trigonal NbMo<sub>3</sub>SSe<sub>7</sub> (space group No. 156), -0.8% biaxial strain parallel to (0001); r²SCAN+rVV10; volume 20 Å³ per atom
tetragonal CuAgP<sub>2</sub>N<sub>4</sub> (space group No. 82); DFT-PBEsol; volume 10 Å³ per atom
tetragonal Ba<sub>2</sub>MgWO<sub>6</sub> (barium magnesium tungstate) (space group No. 139); hybrid DFT (HSE06); calculated band gap 4.3 eV
trigonal TaMoFe<sub>4</sub> (space group No. 164); GAM (remark: doubtful: it includes the strain energy of another functional's geometry); formation energy 0.0 eV per atom
orthorhombic HgGeSe (space group No. 31), +2.4% biaxial strain parallel to (001); DFT (r2SCAN) (remark: doubtful: it relaxed to a cell whose proportions differ from the given one's by over 8%); energy relative to the unstrained cell 3.083 meV/atom; mean in-plane stress, positive in tension 0.807 GPa
rhombohedral InRhF<sub>6</sub> (space group No. 148); DFT (LDA); volume 12 Å³ per atom
monoclinic Ni<sub>2</sub>Cu<sub>5</sub> (space group No. 15); DFT (r2SCAN); mean distance from the Ni site to its 12 nearest neighbours 2.502 Å
tetragonal TaIr<sub>2</sub>In (space group No. 123); PET-OMat-S (machine-learned potential) (remark: without LO-TO splitting); highest zone-center phonon 196 cm⁻¹
monoclinic TiSn<sub>2</sub>TaSe<sub>3</sub>S<sub>5</sub> (space group No. 6); r²SCAN+D3(BJ); volume 23 Å³ per atom
cubic silicon diphosphide; SevenNet-0 (machine-learned potential); shear modulus (Hill average) 33.73 GPa; Young's modulus (Hill average) 89.83 GPa; elastic constant C11 135.7 GPa; elastic constant C12 65.55 GPa; elastic constant C44 32.87 GPa; Poisson's ratio (Hill average) 0.332
tetragonal MgSc<sub>3</sub>Pt<sub>2</sub> (space group No. 123); DFT (r2SCAN); density of states within about 0.2 eV of the Fermi level 0.581 states/eV per atom
RnF3 (space group P21/c), on the lattice of XeF3; r²SCAN+D3(BJ); electron effective mass 1.38 electron masses
tetragonal Sc<sub>2</sub>Bi<sub>2</sub>TeSe (space group No. 99), +1% biaxial strain parallel to (100); DFT (r2SCAN); lattice constant c 8.819 Å; density 7.450 g/cm³; mean distance to the nearest neighbour 2.911 Å; shortest distance from Te to its first shell of neighbours 2.895 Å; longest distance from Te to its first shell of neighbours 3.081 Å; strain normal to the (100) plane -0.865 %
tetragonal NbCo<sub>2</sub>Ag (space group No. 123), ordered, space group P4/mmm, 33% unlike pairs; DFT-PBEsol; reflectance at 589 nm 62.67 %; refractive index at 589 nm 3.149; extinction coefficient at 589 nm 4.066; refractive index at 193 nm 1.224; extinction coefficient at 193 nm 2.357
orthorhombic Pd<sub>2</sub>B (space group No. 58), at 4 gigapascals; PET-OMAD-S (machine-learned potential); volume 12 Å³ per atom; vs observed: Pd2B (Pnnm) at ambient pressure: volume 12.47 Å³/atom (diffraction)
LiNbO3-type ZnSnO3 (space group R3c); DFT-PBEsol; volume 11 Å³ per atom
triclinic C<sub>5</sub>H<sub>5</sub>NTe<sub>3</sub> (space group No. 2), ε<sub>biax</sub> = +2.4% in the (001) plane, all other strains zero; HISS; calculated smallest direct gap 1.226 eV
monoclinic Zr<sub>2</sub>SnTiTe<sub>8</sub> (space group No. 12); HSE06+D3(BJ); calculated band gap 0.0 eV
monoclinic Hf<sub>5</sub>ZrS<sub>2</sub> (space group No. 5); SevenNet-0 (machine-learned potential); formation energy -0.6 eV per atom
α-PbO2-type germanium(IV) oxide (space group No. 60); hybrid DFT (HSE06); lattice constant a 4.307 Å; lattice constant b 5.316 Å; lattice constant c 4.761 Å; density 6.375 g/cm³; mean distance to the nearest neighbour 1.862 Å; shortest distance from Ge to its first shell of neighbours 1.862 Å; vs observed: GeO2 (phase not stated): density 4.228 g/cm³ (298 K)
EuSrTi2O6 (space group I-42m), +1.5% biaxial strain in the (001) plane; MACE-MPA-0 (machine-learned potential); volume 12 Å³ per atom
monoclinic GaAlNSb (space group No. 8), ordered, space group Cm, 50% unlike pairs; DFT (r2SCAN); density 5.254 g/cm³; mean distance to the nearest neighbour 2.129 Å; lattice constant a 12.12 Å; lattice constant b 7.355 Å; lattice constant c 8.901 Å; β of the conventional cell 132.2 °
monoclinic Na<sub>2</sub>CuBi<sub>3</sub>ZrS<sub>8</sub> (space group No. 12); PET-OMat-S (machine-learned potential); bulk modulus 36 GPa
tetragonal Ce<sub>2</sub>O<sub>2</sub>Te (cerium oxytelluride) (space group No. 139); DFT (r2SCAN); density of states within about 0.2 eV of the Fermi level 0.760 states/eV per atom; spin polarisation near the Fermi level 100 %; largest spin moment on one atom 0.951 μB
trigonal Nb<sub>3</sub>TeI<sub>7</sub> (space group No. 156); r²SCAN+D3(BJ); electron effective mass 0.91 electron masses
cubic Ag<sub>3</sub>TeSe<sub>4</sub> (space group No. 221), ordered, space group C2/m, 50% unlike pairs; PET-OMAD-S (machine-learned potential); formation energy 0.0 eV per atom
trigonal Zr<sub>2</sub>SnS<sub>6</sub> (space group No. 164), -1.2% biaxial strain parallel to (0001); HSE06+D3; calculated band gap 1.7 eV
tetragonal MgInSnPb (space group No. 99); SevenNet-l3i5 (machine-learned potential) (remark: doubtful: it relaxed to a cell whose proportions differ from the given one's by over 8%); volume 27 Å³ per atom
orthorhombic Ta<sub>5</sub>Rh (space group No. 65), +3% axial strain in the [100] direction; HSE03; calculated band gap 0.0 eV
orpiment (arsenious sulfide), -1% biaxial strain parallel to (010); r²SCAN0; calculated smallest direct gap 3.843 eV; vs observed: unstrained As2S3 (phase not stated): smallest direct gap 2.9 eV (single crystal, optical absorption and reflectivity)
orthorhombic C<sub>2</sub>H<sub>6</sub>Br<sub>5</sub>SeTa (space group No. 36), at 4 gigapascals; RS-DDH; calculated smallest direct gap 3.147 eV
orthorhombic Cs<sub>4</sub>Au<sub>2</sub>PAs (space group No. 38); hybrid DFT (HSE06); volume 37 Å³ per atom